[r²SCAN+rVV10] β-brass (CuZn): bulk modulus = 142 GPa; vs measured: bulk modulus 116.2 GPa (from measured elastic constants)
[r2SCAN] Ca3Ni2Ge7 [No. 65]: bulk modulus = 77 GPa
[r2SCAN] C14 Laves phase UNi2: bulk modulus = 147 GPa
[r2SCAN] La6UO12 [No. 148]: bulk modulus = 127 GPa
[r2SCAN] lutetium scandate [No. 185]: bulk modulus = 168 GPa
[r²SCAN+U+rVV10] GaMoO4 [No. 12]: bulk modulus = 249 GPa
[r2SCAN] Ta5Rh [No. 65]: bulk modulus = 221 GPa
[r²SCAN+rVV10] BaBiAs2 [No. 12]: bulk modulus = 36 GPa